Calculated properties

compound	symmetry	case	experiment	theory	volume [Å³/atom]
trigonal Al1 Ga2 N2 P1	P3m1	biaxially strained by +1.5% in the (0001) plane	-	PBE	14
YAl2	Fd-3m	-	-	LDA	19
tetragonal Ba2 O6 Ta1 Ti1	P4/mmm	-	-	LDA	13
B2 TiRu	Pm-3m	-	volume = 14.42 Å³/atom (diffraction)	PBE	15